[DFT (r2SCAN)] GdYH4 [P4/mmm, No. 123]: V/N = 12.0 Å3/atom
[hybrid DFT (HSE06)] CaBe2F6 [C2, No. 5]: V/N = 13.2 Å3/atom
[DFT (r2SCAN)] Mg2GeTeBr4 [P-3m1, No. 164]: V/N = 28.9 Å3/atom
[DFT (PBE)] LiNiH3 [Pm-3m]: V/N = 6.8 Å3/atom
[DFT (PBE)] LiTlSe2 [I-42d]: V/N = 28.2 Å3/atom
[DFT (r2SCAN)] IrB3S3 [R3m, No. 160]: V/N = 12.2 Å3/atom
[r²SCAN+U] K7Co8O16 [P4mm]: V/N = 14.7 Å3/atom
[DFT (PBE)] LaAg2 [Imma, No. 74]: V/N = 24.9 Å3/atom
[DFT (PBE)] Cs2Mn3S4 [Ibam, No. 72]: V/N = 25.9 Å3/atom [observed: volume 26.86 Å³/atom (diffraction)]
[r²SCAN+rVV10] Sr3NCl3 [Pm-3m, No. 221]: V/N = 26.4 Å3/atom
[DFT (r2SCAN)] Cu2MgO4 [C2/c, No. 15]: V/N = 11.1 Å3/atom
[DFT (PBE)] MoO2Cl2 [P4/mbm, No. 127]: V/N = 26.6 Å3/atom
[DFT (PBE)] Na3CuO2 [Ibam, No. 72], spin-unpolarized: V/N = 14.2 Å3/atom
[r²SCAN+U] Li2NiF5 [P2/m, No. 10]: V/N = 10.5 Å3/atom
[r²SCAN+rVV10] ThHgPo3 [Cmcm, No. 63]: V/N = 34.8 Å3/atom
[DFT (PBE)] ReOsB4 [Pmma]: V/N = 9.1 Å3/atom